First-principles data

- CuPt-ordered InP0.5As0.5 (R3m, No. 160): PET-OMat-S (machine-learned potential) V/N 28 A^3/atom
- CsLuCl4 (P4_2/nmc, No. 137): PBEsol V/N 39 A^3/atom
- Pd3PtGe2Ga2 (Pm, No. 6): SevenNet-l3i5 (machine-learned potential) V/N 17 A^3/atom
- BaSrTi2O6 (P4/mmm, No. 123), -3% equibiaxial strain in (110): PET-MAD-S 1.6 (machine-learned potential) V/N 12 A^3/atom
- In2GaAlP4 (P3m1, No. 156): PBEsol V/N 23 A^3/atom
- PbC (R-3m, No. 166): MACE-MPA-0 (machine-learned potential) (remark: doubtful: it relaxed to a cell whose proportions differ from the given one's by over 8%) V/N 23 A^3/atom
- Li3Ni3AgO8 (R-3m, No. 166), +2% equibiaxial strain in (0001): PBEsol V/N 10 A^3/atom
- 15R-ZnS: PET-MAD-S 1.6 (machine-learned potential) V/N 20 A^3/atom [experiment: volume 19.85 Å³/atom (15-layer polytype, diffraction)]
- InSbSe3 (R3m, No. 160): r²SCAN+D3(BJ) V/N 26 A^3/atom
- CuSn4 (Ccce): PBEsol V/N 23 A^3/atom
- ordered Sn0.125Si0.375Ge0.5 (Pmm2, No. 25), +2% equibiaxial strain in (001): r2SCAN V/N 24 A^3/atom
- ZrTi2N3 (Immm, No. 71), -0.5% equibiaxial strain in (010): PET-OMat-S (machine-learned potential) V/N 10 A^3/atom
- Pb4GeSeTe4 (R3m, No. 160), -1.6% equibiaxial strain in (0001): GFN1-xTB (tight binding) V/N 28 A^3/atom
- PtPdNi2Si4 (Pm, No. 6), +2% equibiaxial strain in (100): CHGNet 0.3.0 (machine-learned potential) V/N 14 A^3/atom
- VCuBr2F (P2/m, No. 10): PET-OMat-S (machine-learned potential) V/N 22 A^3/atom
- Sr2ZrSnO6 (P4/m, No. 83), -1% equibiaxial strain in (110): PET-OMat-S (machine-learned potential) V/N 14 A^3/atom
- AgCu5Al2 (Amm2, No. 38): PBE V/N 13 A^3/atom
- Ta2O5 (Cmmm, No. 65), uniaxial strain ε = -1.6% along [001]: PBE V/N 14 A^3/atom [experiment: unstrained Ta2O5 (Pmmm): volume 12.73 Å³/atom (diffraction)]
- hcp Mg (P63/mmc): PBEsol V/N 23 A^3/atom [experiment: volume 23.79 Å³/atom (diffraction)]
- Sb2SeTe2 (C2/m, No. 12), +0.5% equibiaxial strain in (001): PBEsol V/N 30 A^3/atom [experiment: unstrained Sb2SeTe2 (R-3m): volume 30.32 Å³/atom (302 K, diffraction)]
- Ba2FeNbO6 (P4/mmm, No. 123), +3% equibiaxial strain in (001): PBEsol (remark: not the ground state) V/N 14 A^3/atom
- TaSiC2 (P6_3mc, No. 186), uniaxial strain ε = -2.25% along [1-100]: PET-OMAD-S (machine-learned potential) V/N 12 A^3/atom
- ordered Zr0.5Ti0.5N (P4/mmm, No. 123): RPBE V/N 11 A^3/atom
- Ta3WVC5 (Imm2), +2% biaxial strain in the (001) plane: MACE-MPA-0 (machine-learned potential) V/N 11 A^3/atom
- ordered Ga0.2Al0.8As (R3m, No. 160), +1.2% equibiaxial strain in (0001): PET-MAD-S 1.6 (machine-learned potential) V/N 23 A^3/atom
- K2S (Fm-3m, No. 225): PBE V/N 35 A^3/atom [experiment: volume 33.65 Å³/atom (diffraction)]
- Cu2GeSe3 (Cm): PBEsol V/N 21 A^3/atom [experiment: Cu2GeSe3 (Cc): volume 21.48 Å³/atom (293 K, diffraction)]
- Hg2PF (R3m, No. 160): PBEsol V/N 23 A^3/atom
- α-Si3N4: SevenNet-0 (machine-learned potential) V/N 11 A^3/atom [experiment: volume 10.49 Å³/atom (diffraction)]
- In2PI (P-6m2), at 2 GPa: LDA V/N 31 A^3/atom
- ordered In0.4Ga0.6As (R3m, No. 160): SevenNet-l3i5 (machine-learned potential) V/N 26 A^3/atom
- Ga4Al3As7 (Cm, No. 8), Cm ordering, 43% unlike pairs: r2SCAN V/N 23 A^3/atom